compound	space group	system	method	remark	phonon-limited resistivity at 300 K [μΩ cm]	lab value
Ti6GaN	R-3	-	PBEsol	-	97.1	-
Ti2VC2Si	P63mc	-	r2SCAN	-	32.8	-
Sc2NS	R-3m	-	PBEsol	-	20.2	-
BaMgAg	P4/nmm	-	PBEsol	-	35.7	-
ZrRhPt	P6_3/mmc	-	PBEsol	-	39.0	-
Sc3CoAl3Si2	P-62m	-	PBEsol	-	30.0	-
Nb2W3C2N3	P3m1	-	PBEsol	-	29.9	-
ordered TiAgIn0.5Ga0.5	P-6m2	-	PBEsol	-	42.7	-
L12 Cu3Al	Pm-3m	-	PBEsol	-	4.0	-
CaYPt4In2	P-6m2	-	r2SCAN	-	16.7	-
TiCu2	P6/mmm	-	r2SCAN	-	22.5	-
WMoRu3Rh3	Amm2	-	r2SCAN	-	13.4	-
Ti5TaAl2C4	P3m1	-	PBEsol	-	36.5	-
VWAl	I4mm	-	r2SCAN	-	31.1	-
Au2AgSn	P4/mmm	-	PBEsol	-	11.3	-
LaRhGe	P4/nmm	-	r2SCAN	doubtful	74.8	-
Mo2C	P-3m1	-	r2SCAN	-	12.4	Mo2C (hexagonal, P63/mmc): resistivity 97 μΩ cm
CaLaNi	I4mm	-	PBEsol	-	74.6	-
TaMoAs2	Imm2	biaxially strained by +2% in the (100) plane, cell otherwise fixed	r2SCAN	-	31.1	-
Sr2CuIn3	Cm	-	PBEsol	-	56.7	-
Sc2GeTe	R3m	-	r2SCAN	doubtful	41.6	-
ScZrCdZn	P4mm	-	PBEsol	-	54.0	-
Ca2Pt3Rh	R-3m	-	PBEsol	-	15.7	-
HfMoN	P4/nmm	-	PBEsol	-	16.6	-
MgMoPt6	P4/mmm	-	r2SCAN	-	30.4	-
MgSc2Zr	P4mm	-	r2SCAN	-	53.1	-
Ti2WAl3	Cmmm	-	PBEsol	-	23.0	-
Pt3Sn	P6_3/mmc	with the lattice vectors of Ni3Sn	r2SCAN	-	7.6	Pt3Sn (Pm-3m): resistivity 162 μΩ cm (film, 60 nm, 295 K, DC transport on a Hall bar)
CaYPd4Mg2	P-6m2	-	r2SCAN	-	11.6	-
TaW2Mo	Pm	-	r2SCAN	-	4.4	-
HfTaSi	Fmmm	-	r2SCAN	-	28.1	-
Pt2In2Sn	P-3m1	-	PBEsol	-	24.2	-